Simulation summary

crystal	symmetry	experiment	theory	volume per atom [A^3/atom]
tetragonal Hf₂Al₂MgY₂CaO₁₂	I4̄2d, No. 122	-	r2SCAN meta-GGA	12.2
triclinic Hg₁₀CuGdSe₄S₈	P1, No. 1	-	r2SCANh	26.5
orthorhombic ordered Ge₀.₆₈₇₅Si₀.₃₁₂₅O₂	Cmmm, No. 65	-	r2SCAN meta-GGA	8.8
Mg2Ga2Te2S3	P-3m1	-	r2SCAN+rVV10	23.9
orthorhombic BeZnPN₃	Pna2₁, No. 33	-	r2SCAN meta-GGA	9.1
rhombohedral Ni₇MgSi₄O₁₆	R3̄m, No. 166	-	r2SCAN+U	9.3
orthorhombic Sn₃Co₂Fe	Cmmm, No. 65	-	DFT (PBEsol)	16.7
rhombohedral Bi₄InTi₃Rb₂	R3̄m, No. 166	-	DFT (PBEsol)	30.0
cubic Ac₃KGeTe₃	I4₁32, No. 214	-	r2SCAN+rVV10	38.0
orthorhombic Cu₃La₂Ba₁₀O₆N₆	Immm, No. 71	-	r2SCAN meta-GGA	20.6
trigonal Ga₆In₉TlK₂O₂₄	P3̄m1, No. 164	-	r2SCAN meta-GGA	12.4
orthorhombic TiTh₃N₄	Pmmm, No. 47	-	r2SCAN meta-GGA	15.7
orthorhombic AlMgLuSe₄	Imma, No. 74	-	r2SCANh	24.1
K4ZnO3	Cc	-	r2SCAN meta-GGA	19.9
BaO	P63/mmc	-	r2SCAN+rVV10	20.6
monoclinic Ge₃Se₅F₂	P2₁, No. 4	-	HSE06+D3	23.9
HfTi2C2	R-3m	-	r2SCAN meta-GGA	13.2
tetragonal Cr₆FeMn₅N₁₂	P4/mmm, No. 123	-	r2SCAN meta-GGA	9.0
SeO2	P42/mbc	volume = 14.65 Å³/atom (173 K, diffraction)	r2SCAN+rVV10	14.5
rhombohedral Sn₂Li₂Te₃	R3̄m, No. 166	-	r2SCAN meta-GGA	28.7
TiPtGa	P63/mmc	-	r2SCAN meta-GGA	15.3
HfTeO4	Pna21	-	r2SCAN meta-GGA	13.3
monoclinic VUCsO₆	P2₁/c, No. 14	volume = 17.35 Å³/atom (diffraction)	r2SCAN meta-GGA	17.6
monoclinic RuGdSr₂O₆	P2₁/c, No. 14	-	r2SCAN meta-GGA	13.9